Simulation summary

cubic TiW (Pm-3m, no. 221) (biaxial ε_∥ = -1%, (001) plane) was studied in PET-OMAD-S (machine-learned potential) (remark: without LO-TO splitting), where its highest optical phonon frequency at Γ equals 270 cm-1.
monoclinic Ga₄Al₄As₇Sb (Pm, no. 6) (-1% uniaxial deformation along [001]) was studied in HSE06@PBE, where its calculated lowest direct band-gap energy E_dir equals 1.201 eV.
orthorhombic CoB (Pnma, no. 62) (-3.6% uniaxial deformation along [100]) was studied in SevenNet-l3i5 (machine-learned potential), where its volume per atom equals 7.7 A^3/atom. In the lab, unstrained CoB (Pnma) shows a volume of 7.86 Å³/atom (diffraction).
Within PBE+D3(BJ), Cd4S3Se (P3m1) is found to have a harmonic mean of the directional hole effective masses of 0.321 m₀.
hexagonal HgS (P6₃mc, no. 186) was studied in GGA-PBE, where its mass per unit volume equals 7.143 g cm⁻³, its mean distance to the closest neighbouring atom equals 2.598 Å, its cell length a equals 4.245 Å, its cell length c equals 20.80 Å and its mean Hg-site bond distance (CN = 4) equals 2.599 Å. As measured, HgS (phase not stated) has a density of 7.73 g/cm³.
Within r2SCAN meta-GGA, tetragonal CsNaNb₂O₆ (P4/mmm, no. 123) (remark: doubtful) is found to have a harmonic mean of the directional hole effective masses of 0.997 m₀.
Within WC, tetragonal Ba₂ZrTiO₆ (P4mm, no. 99) (biaxial ε_∥ = -1%, (110) plane) is found to have a calculated bandgap energy of 2.47 eV. In the lab, unstrained Ba2ZrTiO6 (alloy, Pm-3m) shows a band gap of 3.3 eV (diffuse reflectance).
Within EAM (force field), TiCoNi2Al2 (Amm2) (at 12 GPa) is found to have a volume per atom of 12.5 A^3/atom.
Within PBE+D3(BJ), 1T-HfSe₂ (P-3m1, no. 164) (-1% uniaxial deformation along [11-20]) is found to have a strain averaged over the two transverse directions of 0.172 %.
B20 OsSi (biaxial ε_∥ = -1%, (111) plane) was studied in r2SCAN meta-GGA, where its volume per atom equals 13.3 A^3/atom. When unstrained OsSi (P213) is measured, the volume is 13.22 Å³/atom (diffraction).
Within GW (G0W0 from PBE), hexagonal WMoSe₄ (P-6m2, no. 187) is found to have a calculated lowest direct band-gap energy E_dir of 1.865 eV. As measured, WMoSe4 (alloy, P63/mmc) has a smallest direct gap of 1.6 eV (80 K, reflectance).
monoclinic GeSi₂N₄ (Pm, no. 6) was studied in GFN1-xTB (tight binding), where its CBM effective mass equals 0.88 m₀.
tetragonal Fe₂CoNi (P4/mmm, no. 123) was studied in MEAM (force field) (remark: doubtful: the cell is unstable against strain in DFT), where its bulk elastic modulus equals 196 GPa.
zinc-blende GaN (F-43m) (+2.4% biaxial strain in the (110) plane) was studied in PW91 (remark: without LO-TO splitting), where its highest optical phonon frequency at Γ equals 539 cm-1. As measured, unstrained GaN (F-43m) has a highest zone-centre phonon of 552 cm⁻¹.
Within DFT-LDA, ZrTi3N4 (C2/m) is found to have a density of states within about 0.2 eV of the Fermi energy of 0.391 states/eV per atom.
akimotoite (MgSiO₃) (R-3, no. 148) (biaxial ε_∥ = +1.5%, (0001) plane) was studied in r2SCAN meta-GGA, where its strain energy equals 6.984 meV per atom and its mean in-plane stress σ_∥ (positive = tensile) equals 8.328 GPa.
Within rSCAN, ScTiAl2O6 (P-3m1) is found to have a calculated bandgap energy of 0.00 eV.
tetragonal K₂CdSiSe₄ (I-4, no. 82) (+0.5% uniaxial deformation along [110]) was studied in GGA-PBE, where its cell length c equals 8.761 Å, its mass per unit volume equals 3.561 g cm⁻³, its mean distance to the closest neighbouring atom equals 2.622 Å, its shortest Se–X distance (X in the first shell) equals 2.304 Å, its distance from selenium to the furthest atom in its first coordination sphere equals 2.304 Å and its strain averaged over the two transverse directions equals -0.276 %.
Within TPSS, tetragonal Mn₃PtAs (P-4m2, no. 115) is found to have a magnetic moment of 0.00 μB per atom.
monoclinic YLuSi₂O₇ (C2, no. 5) was studied in MACE-MPA-0 (machine-learned potential) (remark: without LO-TO splitting), where its highest optical phonon frequency at Γ equals 1039 cm-1.
rhombohedral Ni₃S₂ (R32, no. 155) (biaxial ε_∥ = +3.6%, (11-20) plane) was studied in GGA-PBE, where its volume per atom equals 14.0 A^3/atom. When unstrained Ni3S2 (R32) is measured, the volume is 13.60 Å³/atom (diffraction).
trigonal Ni₃AuAg₂ (P-3m1, no. 164) was studied in GGA-PBE, where its maximum site-projected spin moment equals 0.199 μ_B, its Drude ħω_p (rms average over x, y and z) equals 4.326 eV, its intraband plasma energy for polarisation parallel to the basal plane equals 4.130 eV, its unscreened plasma frequency along c equals 4.694 eV, its orientationally averaged ρλ figure of merit equals 9.554 10⁻¹⁶ Ω m² and its (ρλ)_ab equals 10.04 10⁻¹⁶ Ω m².
Within GGA-PBE, rhombohedral YSc₃O₆ (R3, no. 146) (+2.4% uniaxial deformation along [0001]) is found to have a calculated bandgap energy of 4.26 eV.
Within GGA-PBEsol, tetragonal NaPd₃ (I4/mmm, no. 139) (under biaxial strain of +3% in the (001) plane, other dimensions fixed) is found to have a density of states within about 0.2 eV of the Fermi energy of 1.260 states/eV per atom, a mean magnitude of the group velocity on the Fermi surface of 1.900 10⁵ m/s, a strain energy of 19.38 meV per atom and a mean in-plane stress σ_∥ (positive = tensile) of 6.395 GPa.